{"formula": "(101̄0) hexagonal Laves phase V₂Zr surface", "case": "8.9 Å thick film", "xc": "PBEsol", "work function Φ [eV]": 3.71}
{"formula": "(001) palladium diselenide surface", "sg": "Pa3̄", "case": "9.3 Å thick film", "lab value": "PdSe2 (puckered pentagonal layered, Pbca): work function 4.88 eV (film, 20 layers, Kelvin probe force microscopy)", "xc": "LDA", "work function Φ [eV]": 5.21}
{"formula": "(100) Ag₂YbSi₂ surface", "sg": "I4/mmm", "case": "8.3 Å thick film", "xc": "PBEsol", "work function Φ [eV]": 4.12}
{"formula": "(001) Mo₄WGe₁₀ surface", "sg": "Fmmm", "case": "11.7 Å thick film", "xc": "LDA", "work function Φ [eV]": 4.40}